Simulation summary

GGA-PBEsol gives ZrTi3Si4 (Pm, monoclinic) ((001) in-plane biaxial strain of +0.75%) a distance from silicon to the furthest atom in its first coordination sphere of 2.846 Å and a strain perpendicular to the (001) plane of -0.640 %.

GFN1-xTB (tight binding) gives NbW3S3Se5 (Pm, monoclinic) a compression modulus of 57 GPa.

MACE-MPA-0 (machine-learned potential) gives CrFe4 (C2/m, monoclinic) (under uniaxial strain of +3.6% in the [001] direction) a volume of 12.0 A^3/atom.

When RuAs2 (Pnnm) is measured, the volume is 16.61 Å³/atom (diffraction). PBE+SOC gives marcasite-type RuAs2 a volume of 17.2 A^3/atom.